| Compound | Space group | System | Method | Result | measured |
|---|---|---|---|---|---|
| In5P2As3 | R3m | - | GFN1-xTB (tight binding) | lowest Γ-point phonon frequency excluding acoustic modes (imaginary reported as negative) 17.26 cm^-1 | - |
| Ti2N2O | Cmc21 | - | MACE-MPA-0+D3(BJ) (machine-learned potential) | lowest Γ-point phonon frequency excluding acoustic modes (imaginary reported as negative) 121.2 cm^-1 | - |
| ordered InP0.5As0.5 | P-4m2, #115 | +1.5% strain applied along the [001] axis | DFT-LDA | lowest Γ-point phonon frequency excluding acoustic modes (imaginary reported as negative) 57.77 cm^-1 | - |
| Ba2PbSn3O9 | P4/mmm | - | DFT (PBE) | lowest Γ-point phonon frequency excluding acoustic modes (imaginary reported as negative) -79.38 cm^-1 | - |
| cinnabar-type mercuric selenide | - | (0001) plane strained biaxially by +1.5% | PET-MAD-S 1.6+D3(BJ) (machine-learned potential) | lowest Γ-point phonon frequency excluding acoustic modes (imaginary reported as negative) 32.57 cm^-1 | - |
| ordered Si0.5Ge0.25Sn0.25 | P3m1, #156 | - | r2SCAN meta-GGA | lowest Γ-point phonon frequency excluding acoustic modes (imaginary reported as negative) 61.16 cm^-1 | - |
| BAl2As2Sb | Cm, #8 | - | MACE-MPA-0+D3(BJ) (machine-learned potential) | lowest Γ-point phonon frequency excluding acoustic modes (imaginary reported as negative) 78.01 cm^-1 | - |
| SnVSe4 | Pc, #7 | - | MACE-MPA-0 (machine-learned potential) | lowest Γ-point phonon frequency excluding acoustic modes (imaginary reported as negative) 35.20 cm^-1 | - |
| LiAg3Rh2O6 | C2/m, #12 | - | MACE-MPA-0 (machine-learned potential) | lowest Γ-point phonon frequency excluding acoustic modes (imaginary reported as negative) 80.83 cm^-1 | - |
| Mn3Ir | P6_3/mmc, #194 | - | DFT (PBE) | lowest Γ-point phonon frequency excluding acoustic modes (imaginary reported as negative) 33.95 cm^-1 | - |
| KBiTe2 | R-3m, #166 | (0001) plane strained biaxially by +0.8% | DFT (PBE) | lowest Γ-point phonon frequency excluding acoustic modes (imaginary reported as negative) 59.33 cm^-1 | - |
| ordered GaP0.5As0.5 | Pmn2_1, #31 | (001) plane strained biaxially by +2% | GFN1-xTB (tight binding) | lowest Γ-point phonon frequency excluding acoustic modes (imaginary reported as negative) 64.31 cm^-1 | - |
| HfSnS2Se2 | P3m1 | +3% biaxial strain in the (0001) plane | PBE+D3(BJ) | lowest Γ-point phonon frequency excluding acoustic modes (imaginary reported as negative) 24.22 cm^-1; mean high-frequency relative permittivity 9.647; n∞ (orientational average) 3.106 | - |
| Na2NiO2 | Cmc21 | - | DFT (PBE) | lowest Γ-point phonon frequency excluding acoustic modes (imaginary reported as negative) 27.72 cm^-1 | - |
| Cu2Al3 | P-3m1, #164 | - | DFT (PBE) | lowest Γ-point phonon frequency excluding acoustic modes (imaginary reported as negative) 116.9 cm^-1 | - |
| Sn2Zn2Se3Te | P4/mmm | - | PET-OMAD-S (machine-learned potential) | lowest Γ-point phonon frequency excluding acoustic modes (imaginary reported as negative) -71.36 cm^-1 | - |
| Nb2Se5 | Pbam, #55 | - | DFT (PBEsol) | lowest Γ-point phonon frequency excluding acoustic modes (imaginary reported as negative) -34.54 cm^-1 | - |
| alpha-stannous oxide | - | (001) plane strained biaxially by +1% | optB88-vdW | lowest Γ-point phonon frequency excluding acoustic modes (imaginary reported as negative) 95.15 cm^-1 | - |
| ZrO2 | Pca21 | +1% biaxial strain in the (001) plane, other dimensions held | DFT (PBEsol) | lowest Γ-point phonon frequency excluding acoustic modes (imaginary reported as negative) 119.8 cm^-1 | - |
| hcp copper | P6_3/mmc, #194 | (11-20) plane strained biaxially by +1.2% | GFN1-xTB (tight binding) | lowest Γ-point phonon frequency excluding acoustic modes (imaginary reported as negative) 60.77 cm^-1 | - |
| Pb2ZrTiO6 | R3m | - | DFT (PBE) | lowest Γ-point phonon frequency excluding acoustic modes (imaginary reported as negative) -45.69 cm^-1; mean high-frequency relative permittivity 6.683; n∞ (orientational average) 2.585; refractive index difference ne − no -0.116 | PbZr0.5Ti0.5O3 (alloy, P4mm): refractive index 2.54 (film, ellipsometry at 633 nm); PbZr0.5Ti0.5O3 (perovskite, P4mm): electronic permittivity 5.64 (film, spectroscopic ellipsometry) |
| ordered Ga0.5Al0.5N | R3m, #160 | (11-20) plane strained biaxially by +2% | PET-MAD-S 1.6 (machine-learned potential) | lowest Γ-point phonon frequency excluding acoustic modes (imaginary reported as negative) 186.6 cm^-1 | - |
| ordered Zr0.5Ti0.5N | P-6m2, #187 | (0001) plane strained biaxially by -0.75% | DFT (PBEsol) | lowest Γ-point phonon frequency excluding acoustic modes (imaginary reported as negative) 216.4 cm^-1 | - |
| Ti3TlC | Pm-3m | - | DFT (PBE) | lowest Γ-point phonon frequency excluding acoustic modes (imaginary reported as negative) 138.8 cm^-1 | - |